Formula	Space group	System	Theory	Remark	Result	experimental value
GeO₆SiSn	P312	(0001)-plane biaxial strain: -3%	PBEsol	doubtful: two programs disagree under PBEsol	energy relative to the unstrained structure 28.15 meV/atom	-
Al₂In₃N₃P₂	R3m	-	r²SCAN+SOC	-	volume 17.1 Å³/atom	-
LaRh2PtB	P4/mmm	-	HSE06	-	calculated energy band gap 0.00 eV	-
Al₂GeO₄	Ama2	-	AM05	-	hole conductivity effective mass (directional harmonic mean) 2.250 m0	-
CdMgS₄Zn₂	I-42m	-	CAM-B3LYP	-	volume 22.0 Å³/atom	-
RbCdSb	P63/mmc	-	SCAN	-	calculated energy band gap 0.00 eV	-
pyrite-type plumbic oxide	-	+4.5% shear deformation between [110] and [001]	r²SCAN+rVV10+SOC	-	energy relative to the unstrained structure 6.152 meV/atom; shear stress τ 3.435 GPa	-
Cu3Sn4	C2/m	+1.12% shear strain between [100] and [010]	r2SCAN	-	min. optical phonon freq. at Γ (imag. as negative) 67.20 1/cm	-
ReS₂Se₂Sn	P-6m2	-	r²SCAN+rVV10	-	calculated energy band gap 0.00 eV	-
AuCuGe₂Sr	I-4m2	-	PET-OMat-S (machine-learned potential)	-	bulk modulus K 65 GPa	-
AgCa₂Si	Fm-3m	-	r2SCAN	-	volume 23.7 Å³/atom	-
ordered BeSe₀.₅Te₀.₅	I-42d	(100)-plane biaxial strain: +2.25%	PBEsol	-	volume 19.8 Å³/atom	-
AuPdZr₂	Fm-3m	-	HSE12s	-	DOS within ~0.2 eV of E_F 1.029 states/eV per atom; Fermi velocity averaged over the Fermi surface 4.213 10⁵ m/s	-
AuBr (aurous bromide)	I4₁/amd	constrained to the AuCl lattice	r2SCAN	doubtful	CBM effective mass 0.15 m0	-
CdHgTe₄Zn₂	Cm	-	B3LYP	-	volume 33.8 Å³/atom	-
Y2In2SeS5	Cm	-	rVV10	-	volume 26.5 Å³/atom	-
gamma-trisilicon tetranitride	Fd-3m	-	PBEsol+D3(BJ)	-	volume 8.2 Å³/atom	Si3N4 (P63/m): volume 10.39 Å³/atom (200 K, diffraction)
CdPd₇	Fm-3m	ε = +2.4% along [110], all other strain components zero	GFN1-xTB (tight binding)	without LO-TO splitting	maximum zone-center phonon frequency (no LO-TO splitting) 179 1/cm	-
Mg₃MnO₄	Pm-3m	-	r2SCAN	-	magnetization M 0.00 μB/atom	-
AsBaBeH	P3m1	-	HSE06	-	calculated smallest valence-to-conduction band gap at the same k-point 2.807 eV; hole conductivity effective mass (directional harmonic mean) 0.824 m0	-
ordered K₀.₅Rb₀.₅F₂	Cmmm	-	r2SCAN	doubtful: the average over energy may be far from the value at the Fermi level itself, and can even change the other way	DOS within ~0.4 eV of E_F 0.879 states/eV per atom	-
Hf3PtSe8	P-3m1	+1.6% biaxial strain in the (0001) plane	rVV10	without LO-TO splitting	maximum zone-center phonon frequency (no LO-TO splitting) 214 1/cm	-
Br₂Cl₄PdSe₂	P-1	at 4 GPa	r²SCAN+D3(BJ)	without LO-TO splitting	maximum zone-center phonon frequency (no LO-TO splitting) 398 1/cm	-
BaBi₂S₄	Cmcm	-	PBEsol	-	transverse acoustic velocity v_T in polycrystalline form 1.972 km s⁻¹; Debye temperature derived from elastic moduli 220.0 K	-